Calculated properties

Crystal	Symmetry	System	Functional	Remark	Result	experimental value
ordered PbS₀.₂₅Se₀.₅Te₀.₂₅	No. 160	-	MS1	doubtful	m_h* (harmonic average over directions) 0.122 m₀	-
PtRhTi₂	No. 123	-	LDA	-	DOS within ~0.4 eV of E_F 1.104 states/eV per atom	-
InTiHf₃	No. 44	[100] axis strained uniaxially by +3%	TPSS	-	DOS within ~0.2 eV of E_F 1.045 states/eV per atom	-
Zn₃BeSe₄	No. 215	-	r2SCAN	-	unit-cell parameter a 5.540 Å; density 5.088 g/cc; mean distance to the closest neighbouring atom 2.337 Å	-
Zn₂AuHf	No. 71	-	PET-OMat-S (machine-learned potential)	-	maximum zone-centre phonon frequency ω_max of the modelled cell 191.5 cm-1	-
Ti₂S	No. 194	-	r2SCAN+rVV10	-	DOS within ~0.2 eV of E_F 0.702 states/eV per atom	-
WCo3Al2	P4/mmm	+0.75% biaxial strain in the (001) plane	PET-OMat-S (machine-learned potential)	-	lowest zone-center optical phonon frequency (negative if imaginary) 121.8 cm-1	-
Al₂Ni	No. 71	-	HSE06	-	DOS within ~0.4 eV of E_F 0.249 states/eV per atom; maximum zone-centre phonon frequency ω_max of the modelled cell 417.1 cm-1	-
Cs4PdPtH4	Cmmm	-	mBEEF	-	volume per atom 28.9 Å³/atom	-
AlNi	No. 59	-	PET-MAD-S 1.6 (machine-learned potential)	-	volume per atom 12.2 Å³/atom	AlNi (Pm-3m): volume = 11.96 Å³/atom (diffraction)
ordered ZnS₀.₅Te₀.₅	No. 115	-	SCAN	-	volume per atom 23.5 Å³/atom	-
LiAlO2	I-42d	-	PBEsol	-	lowest zone-center optical phonon frequency (negative if imaginary) 291.1 cm-1	-
cubic diamond (C)	-	[110] axis strained uniaxially by -0.5%	AM05	-	energy relative to the unstrained structure 0.563 meV per atom; stress along the uniaxial loading direction (positive for tension) -5.940 GPa	-
Ni₃Si	No. 221	uniaxial [110] strain of +2%, laterally clamped	r2SCAN	without LO-TO splitting	highest optical phonon frequency at Γ 327 cm-1	-
InCu₂Ta	No. 225	-	OFR2	-	DOS within ~0.2 eV of E_F 0.463 states/eV per atom; average electron speed at the Fermi level 3.794 10⁵ m/s	-
MgScZr2C	P4/mmm	-	PBEsol	-	ΔE_f -0.36 eV per atom	-
hexagonal close-packed Ti	-	-2.4% (101̄0) biaxial strain	AM05	-	lowest zone-center optical phonon frequency (negative if imaginary) 125.4 cm-1	-
Ag₃Nb₄	No. 191	-	PBEsol	without LO-TO splitting	highest optical phonon frequency at Γ 308 cm-1	-
CdPb₂S₂Se	No. 164	-	LDA	-	volume per atom 23.6 Å³/atom	-
WOF3	Cmcm	+1.6% biaxial strain in the (100) plane	optB88-vdW	-	volume per atom 13.0 Å³/atom	-
IrTa	No. 141	-	HSE06	-	calculated bandgap energy 0.00 eV	-
Ag₄CaP₂	No. 65	under 10 GPa pressure	HISS	without LO-TO splitting	highest optical phonon frequency at Γ 512 cm-1	-
RhRuCa₂N₂	No. 47	-	LDA	-	DOS within ~0.4 eV of E_F 0.499 states/eV per atom	-
PtNb₃Ta	No. 8	-	r2SCAN	-	ΔE_f -0.26 eV per atom	-
Fe2PtPd	P4/mmm	-	PBEsol	-	polycrystalline longitudinal sound velocity 5.186 km s⁻¹; transverse elastic wave velocity in the polycrystal 2.771 km s⁻¹; Debye temperature from elastic constants 388.9 K	-
Pt₄RuTa	No. 216	lattice fixed to that of TaRuNi₄	r2SCAN	-	lowest zone-center optical phonon frequency (negative if imaginary) -118.5 cm-1	-
Al₂SeSI₂	No. 2	-	LDA	doubtful: it relaxed to a cell whose proportions differ from the given one's by over 8%	electron effective mass m* 0.47 m₀	-
MgIn2P2	R-3m	-	PBEsol	-	volume per atom 22.4 Å³/atom	-
Ti₂ZrS₅Se	No. 156	-	vdW-DF3-opt2	-	calculated bandgap energy 0.00 eV	-
NbAuIn2	P4/mmm	-	r2SCAN	-	volume per atom 19.3 Å³/atom	-
BaBiAsO6	P312	-	r2SCAN+D3(BJ)-ATM	-	static k value 11.5	-
Cu2CdSiSTe2Se	Cm	-	optB86b-vdW	doubtful: it includes the strain energy of another functional's geometry	alloy formation enthalpy from the Cm parent compounds Cu₂CdSiSTe₃ and Cu₂CdSiSSe₃ 15.95 meV per atom	-